According to r2SCAN+U, perovskite potassium cobalt fluoride has a first-order pressure coefficient of the electronic gap of -14.7 meV/GPa, a calculated derivative of the band gap with respect to ln V of 1.21 eV, a calculated derivative of the smallest direct gap with respect to ln V of 1.33 eV, a log-log slope of magnetic moment versus volume of 0.07 and a hydrostatic bulk modulus of 82.3 GPa. Measurements on it find a bulk modulus of 79 GPa (from the measured elastic constants of Rousseau et al. 1974).